Task: estimate the linear response in r²SCAN result for TiNbB2 (space group Amm2).
Answer: r2SCAN electron-phonon coupling strength 0.32

Q: What does linear response in r²SCAN give for Pr5Co2B6 (space group R-3m)?
A: The r2SCAN electron-phonon coupling strength is 0.15.

Task: estimate the linear response in r²SCAN result for Sc2Zn3Ga3 (space group Pmmm, No. 47).
Answer: r2SCAN electron-phonon coupling strength 0.36

Task: estimate the linear response in r²SCAN result for Sc2WC2 (space group C2/c, No. 15).
Answer: r2SCAN electron-phonon coupling strength 0.34

Task: estimate the linear response in r²SCAN result for Zr2AlSi (space group Amm2, No. 38).
Answer: r2SCAN electron-phonon coupling strength 0.26

Task: estimate the linear response in r²SCAN result for Sc4ZrN5 (space group Immm, No. 71).
Answer: r2SCAN electron-phonon coupling strength 0.29

Q: What does linear response in r²SCAN give for Y5Se4S (space group R-3m, No. 166)?
A: The r2SCAN electron-phonon coupling strength is 0.84.

Q: What does linear response in r²SCAN give for HfZr2C2 (space group C2/m, No. 12)?
A: The r2SCAN electron-phonon coupling strength is 0.28.

Task: estimate the linear response in r²SCAN result for Ru7B3 (space group P63mc, No. 186).
Answer: r2SCAN electron-phonon coupling strength 0.95
Measurements on Ru7B3 (P63mc) find an electron–phonon coupling constant of 0.48 (hexagonal Ru7B3, ceramic, by McMillan's formula, specific heat and Tc).

Task: estimate the linear response in r²SCAN result for Ni3PtSi4 (space group P21/m, No. 11).
Answer: r2SCAN electron-phonon coupling strength 0.29

Task: estimate the linear response in r²SCAN result for ZrTaSi (space group Pnma, No. 62).
Answer: r2SCAN electron-phonon coupling strength 0.31

Q: What does linear response in r²SCAN give for Zr2InN (space group P63/mmc, No. 194)?
A: The r2SCAN electron-phonon coupling strength is 0.41.